* Be2Zn4TeS2Se3 [No. 8]: PBEsol atomic volume 20.3 Å3/atom
* HfZrN2Br2 [No. 25]: MACE-MPA-0+D3(BJ) (machine-learned potential) atomic volume 20.8 Å3/atom
* Al3GaP2As2 [Fmm2]: PBE atomic volume 22.2 Å3/atom
* ferroelectric lithium tantalate: SevenNet-0+D3(BJ) (machine-learned potential) atomic volume 10.6 Å3/atom; vs measured: volume = 10.57 Å³/atom (293 K, diffraction)
* ordered SnS0.5Se1.5 [No. 12]: LDA atomic volume 23.9 Å3/atom
* InAlPAs [P3m1]: optB86b-vdW atomic volume 24.5 Å3/atom
* sulfur (S) [No. 152]: PBE+D3(BJ) atomic volume 23.8 Å3/atom; vs measured: S (Fddd): volume = 25.32 Å³/atom (diffraction)
* TlAlPAs [No. 6]: PBE atomic volume 25.7 Å3/atom
* Cs2TlInF6 [No. 225]: PET-MAD-S 1.6 (machine-learned potential) atomic volume 21.0 Å3/atom
* Si3CSn2 [No. 44]: AM05 atomic volume 20.5 Å3/atom
* NiPtSi [P-62m]: PBEsol atomic volume 12.9 Å3/atom
* magnesium oxide (MgO) [No. 225]: PBE atomic volume 9.6 Å3/atom; vs measured: volume = 9.34 Å³/atom (diffraction)
* NbWC [No. 156]: MACE-MPA-0 (machine-learned potential) atomic volume 13.1 Å3/atom
* Y3ErNi4Sb4 [P-43m]: PBEsol atomic volume 20.5 Å3/atom
* GaVC2 [No. 160]: PBEsol atomic volume 12.1 Å3/atom
* Cd3HgSeTe3 [Cm]: PBE atomic volume 34.8 Å3/atom